Calculated properties

With r2SCAN, we obtain for trigonal Co9WTaTi [P3m1] (-1.2% uniaxial strain along [0001]) a density of states N(E) averaged over approximately EF ± 0.4 eV of 0.824 states/eV per atom, a strain-induced change in total energy of 2.582 meV/atom and an axial stress under uniaxial loading (tensile positive) of -5.836 GPa.

Calculations on NbW3S8 [Pmm2] (+3.6% biaxial strain in the (010) plane, other dimensions held) with GFN1-xTB (tight binding) yield a density of states N(E) averaged over approximately EF ± 0.4 eV of 0.329 states/eV per atom, a strain-induced change in total energy of 27.69 meV/atom and a ⟨σ∥⟩ (tension positive) of 6.596 GPa.

With PBEsol, we obtain for hexagonal Fe6ZrGe6 [P6/mmm] a density of states N(E) averaged over approximately EF ± 0.4 eV of 0.890 states/eV per atom, a spin polarization near the Fermi level of -22.10 % and a largest local spin magnetic moment μ_spin of 1.892 μ_B. In the lab, it shows an ordered moment of 1.96 μB (for Fe, 2 K, powder neutron diffraction).

With PBE, we obtain for tetragonal CrN [I4/mmm] (remark: doubtful) a density of states N(E) averaged over approximately EF ± 0.4 eV of 0.552 states/eV per atom.

With PBE, we obtain for cubic Co7Ti4Ge6 [Im-3m] (remark: doubtful) a density of states N(E) averaged over approximately EF ± 0.4 eV of 0.614 states/eV per atom.

Calculations on orthorhombic ordered Pd2Ge0.75Si0.25 [Pmm2] (at 8 GPa) with PBEsol yield a density of states N(E) averaged over approximately EF ± 0.4 eV of 0.427 states/eV per atom.

With rev-vdW-DF2, we obtain for AlB3P4 [Imm2] a density of states N(E) averaged over approximately EF ± 0.4 eV of 0.187 states/eV per atom.

With PBEsol, we obtain for monoclinic Ti3Ta4C7 [Cm] (-3% biaxial strain in the (001) plane) a density of states N(E) averaged over approximately EF ± 0.4 eV of 0.289 states/eV per atom and a ⟨σ∥⟩ (tension positive) of -22.08 GPa.

Calculations on tetragonal Fe5B2Si [I4/mcm] (+1.5% uniaxial strain along [001]) with PBE yield a density of states N(E) averaged over approximately EF ± 0.4 eV of 0.826 states/eV per atom, a spin polarization near the Fermi level of -39.95 %, a largest local spin magnetic moment μ_spin of 2.134 μ_B, a strain-induced change in total energy of 1.337 meV/atom and an axial stress under uniaxial loading (tensile positive) of 3.053 GPa.

Calculations on orthorhombic ordered TiSi0.75Ge0.25 [Fmmm] with r2SCAN yield a density of states N(E) averaged over approximately EF ± 0.4 eV of 0.564 states/eV per atom.

With PBEsol, we obtain for tetragonal PbSiGe2 [P-4m2] (-3% uniaxial strain along [110]) a density of states N(E) averaged over approximately EF ± 0.4 eV of 0.162 states/eV per atom, a strain-induced change in total energy of 4.335 meV/atom and an axial stress under uniaxial loading (tensile positive) of -1.651 GPa.

Calculations on SnSiGe8C2 [Cm] (+0.8% biaxial strain in the (010) plane) with PBEsol yield a density of states N(E) averaged over approximately EF ± 0.4 eV of 0.108 states/eV per atom, a strain-induced change in total energy of 1.379 meV/atom and a ⟨σ∥⟩ (tension positive) of 1.450 GPa.